{"formula": "B2 TiNi", "sg": "Pm-3m", "experiment": "bulk modulus 140 GPa (B2)", "xc": "DFT-LDA", "bulk modulus [GPa]": 193}
{"formula": "tin lead oxide (SnPbO3)", "sg": "Amm2", "case": "-1.2% biaxial strain in the (001) plane", "experiment": "unstrained SnPbO3 (Fd-3m): volume 15.39 Å³/atom (diffraction)", "xc": "CHGNet 0.3.0 (machine-learned potential)", "volume [Å³/atom]": 14}